ZnNi2Fe in #47 by optB88-vdW → magnetic moment 0.89 μB/atom
Gd2Co3OsGe4 in P-4m2 by PBE+U → magnetic moment 1.33 μB/atom
FeLaGe in #189, using the ScFeGe cell parameters by PBEsol → magnetic moment 0.34 μB/atom
GaCrO3 in #155 by PBE → magnetic moment 0.00 μB/atom
cubic FeBaO3 in #221 by WC+SOC → magnetic moment 0.69 μB/atom [measured: saturation moment per atom 0.7 μB (cubic perovskite, powder, in a saturating field, magnetisation)]
FeMnCr4B4 in #83 by PBE → magnetic moment 0.36 μB/atom
Pt3ReS6Se2 in #10 by LDA (VWN) → magnetic moment 0.06 μB/atom
SmPrO3 in #10 by HSE06 → magnetic moment 1.40 μB/atom
MnPS3 in #12, [010] axis strained by +2.25%, remaining dimensions unchanged by rev-vdW-DF2 → magnetic moment 0.00 μB/atom
Cs2NaCoF6 in Fm-3m, -1% uniaxial strain along [111] by PBEsol → magnetic moment 0.40 μB/atom
Co3Sn2Se2 in R-3m by PBE → magnetic moment 0.12 μB/atom
BiPFe2O6 in #160, ↑↓↑↓ spin stacking of (10-11) planes by PBEsol → magnetic moment 0.00 μB/atom
Pt3Co3Fe2 in #99 by RPBE → magnetic moment 1.48 μB/atom
alpha-MnTe in P63/mmc, spins alternating (10-10) planes by PBEsol → magnetic moment 0.00 μB/atom
AlRuBi2O6 in #148 by r2SCAN → magnetic moment 0.10 μB/atom
MnS in #166, [0001] axis strained by +1.6%, remaining dimensions unchanged by PBE → magnetic moment 0.00 μB/atom